Simulation summary

DFT-r2SCAN predicts that a (100)-oriented orthorhombic HfFeAl surface (space group Amm2, No. 38) has a surface energy σ of 1.94 J/m2.
DFT-r2SCAN gives a (11-21)-oriented trigonal Sr$_{2}$MgH$_{6}$ surface (space group P-3m1, No. 164) a surface energy σ of 0.57 J/m2.
DFT-r2SCAN predicts that Sc3In (space group Pm-3m) has a volume of 23.2 Å³ per atom. As measured, Sc3In (P63/mmc) has a volume of 23.13 Å³/atom (diffraction).
the RPA on the volume (on r²SCAN's orbitals) predicts that ThNiGe3 (space group P2/m) has a RPA atomic volume of 18.68 Å³ per atom.